Computed values

| formula | symmetry | system | theory | result | measured |
|---|---|---|---|---|---|
| MnGeO3 | Pbca | - | r2SCANh | local spin moment on Mn 4.20 μ_B | ordered moment 4.37 μB (orthopyroxene (enstatite type), for Mn, 1.1 K, first Mn sublattice, neutron diffraction) |
| rocksalt PbS | - | - | r2SCAN0 | polycrystalline shear modulus G 34.1 GPa; isotropic modulus of elasticity E 86.3 GPa; polycrystalline Poisson's ratio ν 0.264; elastic modulus C$_{11}$ 145 GPa; elastic modulus C$_{12}$ 19.2 GPa; elastic modulus C$_{13}$ 19.2 GPa | shear modulus 33 GPa (cubic, 293 K, polycrystal average from single-crystal data), Young's modulus 71.5 GPa (galena), Poisson's ratio 0.28 (galena, isotropic mean value for mineral), C11 124 GPa (300 K), C12 29.8 GPa (300 K) |
| SrIn$_2$O$_4$ | Pnma | - | r²SCAN | lattice constant a 9.850 Å; unit-cell parameter b 3.276 Å; c lattice constant 11.531 Å | a = 9.809, b = 3.265, c = 11.449 Å (diffraction, on the paper's own axes) |
| HgCl2 | Pnma | - | r2SCAN-L | heat of formation -0.76 eV/atom | formation enthalpy -223.4 kJ/mol (298 K) |
| Li$_2$In$_2$SiS$_6$ | Cc | - | DFT-LDA | lattice constant a 11.901 Å; unit-cell parameter b 6.865 Å; c lattice constant 11.894 Å; lattice parameter β 110.55 degrees | a = 12.074, b = 7.022, c = 12.08 Å (single crystal, 296 K, single-crystal diffraction, on the paper's own axes) |
| Rb$_4$Ge(P$_2$S$_6$)$_2$ | C2/c | - | HSEsol | computed band gap 3.26 eV | Rb4Ge(P2S6)2 (monoclinic): band gap 3.0 eV |
| AsSeI | P2$_1$/c | - | HSE06+D3 | heat of formation -0.17 eV/atom | - |
| Tl$_2$BiP$_2$S$_7$ | C2/c | cell and ions relaxed in r2SCAN+rVV10 | r2SCANh | computed min. direct gap 2.95 eV | - |